CrB-type HfPt
functional: r2SCAN+D3
E_form: -1.21 eV per atom
experimental value: formation enthalpy -226 kJ/mol (experimental value quoted from Gachon et al.)

Cs₂AgInCl₆ double perovskite (#225)
functional: PBE0
calculated band gap: 3.29 eV

hcp Gd (#194)
functional: vdW-DF2
elastic stiffness coefficient c33: 66.9 GPa
elastic stiffness coefficient c44: 18.0 GPa
elastic stiffness coefficient c66: 19.7 GPa
experimental value: C33 71.2 GPa (hexagonal, single crystal, 298 K), C44 20.8 GPa (single crystal)

rock-salt BaSe (Fm-3m)
functional: BEEF-vdW
a: 6.702 Å
experimental value: a = 6.6 Å

Y₅Pb₃ (#193)
functional: revPBE
a: 9.131 Å
unit-cell parameter c: 6.712 Å

zinc blende GaAs
functional: RPBE
B0: 55 GPa
experimental value: bulk modulus 75.5 GPa

PtHg₂ (#123)
functional: PBEsol
E_form: -0.11 eV per atom
experimental value: formation enthalpy -5.5 kcal/mol

GaNb₄S₈ (#216)
functional: PBEsol
magnetization M: 0.00 Bohr magnetons per atom